Calculated properties

WGeSi (space group Cmcm) was studied in LAK (remark: doubtful), where its near-Fermi-level density of states (DOS, window half-width ≈ 0.2 eV) equals 0.088 states/eV per atom.
NiPd2ZrGe4 (space group Pm) was studied in DFT-PBE, where its V/N equals 17 A^3/atom.
Within MACE-MPA-0 (machine-learned potential), RbBiRu2O6 (space group P4/mmm) is found to have a B0 of 161 GPa.
Mo3SnTe8 (space group Pmm2) was studied in rVV10, where its near-Fermi-level density of states (DOS, window half-width ≈ 0.4 eV) equals 0.452 states/eV per atom.
Within PBE+D3, elpasolite dipotassium sodium hexafluoroaluminate (+1% biaxial strain in the (110) plane) is found to have a V/N of 14 A^3/atom. When unstrained K2NaAlF6 (Fm-3m) is measured, the volume is 13.36 Å³/atom (diffraction).
scandium monoselenide (space group Fm-3m) (on the lattice of ScS) was studied in DFT-r2SCAN, where its near-Fermi-level density of states (DOS, window half-width ≈ 0.2 eV) equals 0.485 states/eV per atom and its average vF equals 7.813 10⁵ m/s.
Within DFT-PBEsol, PdCu7In4 (space group P-3m1) (-0.5% uniaxial strain along [11-20]) is found to have a calculated bandgap energy of 0.0 eV.
Within HSEsol, Mn2Sc2Ca4O11 (space group P4/mmm) (on the lattice of Ca4Al2Mn2O11) is found to have a magnetic moment per atom of 0.3 μ_B/atom.
AuScTe2 (space group P-6m2) (at 2 GPa) was studied in DFT (LDA), where its near-Fermi-level density of states (DOS, window half-width ≈ 0.4 eV) equals 0.432 states/eV per atom.
Within DFT-PBE, Ta2SeS (space group P-6m2) is found to have a ΔHf of -0.5 eV per atom.
NaGe3P3 (space group Pmc21) was studied in HSE06@PBE, where its calculated lowest direct bandgap equals 2.001 eV.
zirconium titanate (space group I-4m2) (+2.4% uniaxial strain along [110], other dimensions held) was studied in DFT-PBEsol, where its strain energy per atom equals 5.841 meV/atom and its σ (uniaxial, tension positive) equals 6.314 GPa.
Within optB88-vdW, W3TiS5Se3 (space group P3m1) is found to have a near-Fermi-level density of states (DOS, window half-width ≈ 0.4 eV) of 0.188 states/eV per atom.
B1 lithium chloride (+1% uniaxial strain along [111]) was studied in GW (G₀W₀@LDA), where its calculated bandgap energy equals 8.9 eV. Experimentally, unstrained LiCl (rock-salt, Fm-3m) has a band gap of 9.5 eV (approximate).
Ti3Ba4O10 (space group Cmce) (+1.2% uniaxial strain along [010]) was studied in MACE-MPA-0 (machine-learned potential), where its strain energy per atom equals 1.063 meV/atom and its σ (uniaxial, tension positive) equals 1.948 GPa.
Within DFT-PBEsol, BiTaSb2O10 (space group Pm) (remark: doubtful: it includes the strain energy of another functional's geometry) is found to have a ΔHf of -1.3 eV per atom.
Within WC, AlGa3Sb2As2 (space group P3m1) is found to have a near-Fermi-level density of states (DOS, window half-width ≈ 0.2 eV) of 0.031 states/eV per atom.
rhombohedral bismuth ferrite (space group R3c) was studied in PET-OMat-S (machine-learned potential) (remark: without LO-TO splitting), where its highest optical phonon frequency at Γ equals 620 cm-1. Experimentally, it has a highest zone-centre phonon of 525 cm⁻¹ (rhombohedral R3c, bulk sample, E mode, Raman spectroscopy).
Within SevenNet-l3i5 (machine-learned potential), Ni2GeSi (space group Pmc21) (-1.5% biaxial strain in the (001) plane) is found to have a strain energy per atom of 2.280 meV/atom and an avg. in-plane stress (+ = tension) of -1.914 GPa.
Within DFT-PBE, Ni2Pt3Fe (space group Pmmm) (+1.5% biaxial strain in the (001) plane) is found to have a length of lattice vector a of 2.758 Å, a cell length b of 3.733 Å, a lattice parameter c of 16.16 Å, a crystal density of 15.13 g cm⁻³, an average nearest-neighbor distance of 2.662 Å and a smallest first-neighbour distance of nickel of 2.649 Å.
SiC (space group R-3m) was studied in optB88-vdW, where its calculated lowest direct bandgap equals 2.174 eV. In the lab, SiC (3C, F-43m) shows a smallest direct gap of 5.8 eV (X5v-X1c critical point transition, assigned with band calculation, reflectivity).
Within rigid-ion Morse (force field), lithium calcium silicate (space group P3121) is found to have a V/N of 11 A^3/atom. As measured, Li2CaSiO4 (I-42m) has a volume of 10.33 Å³/atom (diffraction).
AlGaIn2O6 (space group P-6m2) (+3% biaxial strain in the (11-20) plane) was studied in vdW-DF-C09, where its calculated lowest direct bandgap equals 1.479 eV.
Within DFT-PBE, MoTaC2 (space group P4/mmm) is found to have a V/N of 11 A^3/atom.